Computed values

## ordered WSi₀.₇₅Ge₁.₂₅ (Imm2), pressure: 10 GPa
PBEsol results
DOS within ~0.4 eV of EF: 0.197 states/eV per atom

## CaZnSn (P6₃mc)
LDA results
volume: 22 A^3/atom
measured: volume = 23.86 Å³/atom (diffraction)

## BaCo₂SbAs (I4mm)
PBEsol results
remark: without LO-TO splitting
highest phonon wavenumber at q = 0 (without LO–TO splitting): 294 1/cm

## Sr₄MnPdO₆ (C2/m)
GAM results
remark: doubtful
ΔHf: -1.9 eV atom⁻¹

## K₃Na₆AsP₂ (Immm)
PBEsol results
aggregate compressional wave velocity VP: 4.335 km/s
transverse wave speed cT in a polycrystalline solid: 2.504 km/s
Debye temperature from elastic constants: 288.9 K

## ZrMn₂B₄ (Imm2)
r2SCAN results
volume: 10 A^3/atom

## InB₃N₃P (R3m)
HSE06 results
computed E_gap: 1.1 eV

## zirconium oxide (P4₂/nmc), biaxial ε∥ = +2%, (100) plane
rigid-ion Morse (force field) results
remark: doubtful
E_strained − E_unstrained: 14.02 meV per atom
mean in-plane stress (negative in compression): 9.803 GPa

## Rb₂HgF₆ (Fm-3m)
PBEsol results
volume: 18 A^3/atom

## Mg₂LaTaO₆ (R-3)
HSE06 results
remark: doubtful: it includes the strain energy of another functional's geometry
ΔHf: -3.0 eV atom⁻¹

## ordered Zr₀.₅Ti₀.₅Fe₂ (F-43m)
r2SCAN results
remark: doubtful
lowest optical phonon frequency at Γ (imaginary shown as negative): 174.8 1/cm

## K₂AlO₂F (P-3m1)
r2SCAN results
effective mass of electrons: 0.46 m_0

## Ag₃SbO₄ (P-43n), +2% strain along [110], no Poisson relaxation
HSE06 results
remark: without LO-TO splitting
highest phonon wavenumber at q = 0 (without LO–TO splitting): 718 1/cm

## RbTaO3 (Pm-3m), on the lattice of KTaO3
r2SCAN results
remark: without LO-TO splitting
highest phonon wavenumber at q = 0 (without LO–TO splitting): 520 1/cm

## δ′-NbN (P63/mmc)
HSE06 results
DOS within ~0.2 eV of EF: 0.128 states/eV per atom

## Ti₂InAlC (P4/mmm)
PBEsol results
electrical resistivity at 300 K: 42 micro-ohm cm

## HfSn2S6 (R-3)
MACE-MPA-0+D3(BJ) (machine-learned potential) results
elastic constant C44: 13.61 GPa
ν (Hill average): 0.272

## BaFe₂SbAs (I4mm), using the BaMn₂SbAs cell parameters
LDA results
DOS within ~0.2 eV of EF: 0.974 states/eV per atom
spin polarization around the Fermi energy: -29.27 %
largest on-site spin moment: 0.327 Bohr magnetons

## ordered Ta₀.₅Nb₀.₅S (P-31m)
optPBE-vdW results
volume: 16 A^3/atom

## ZrTiGe (P-62m)
PET-OMat-S (machine-learned potential) results
bulk elastic modulus: 126 GPa

## LaNiO4 (P-1)
PBEsol results
DOS within ~0.2 eV of EF: 0.520 states/eV per atom
spin polarization around the Fermi energy: -78.68 %
largest on-site spin moment: 0.517 Bohr magnetons

## Au (Fm-3m), +1.5% uniaxial strain along [001]
HSE06 results
volume: 18 A^3/atom
measured: unstrained Au (Fm-3m): volume = 16.96 Å³/atom (diffraction)

## ordered HgS₀.₈Se₀.₂ (I4/mmm)
PBEsol results
remark: without LO-TO splitting
highest phonon wavenumber at q = 0 (without LO–TO splitting): 241 1/cm

## Rb₂NaAlF₆ (P-3m1)
r2SCAN results
lowest optical phonon frequency at Γ (imaginary shown as negative): 69.81 1/cm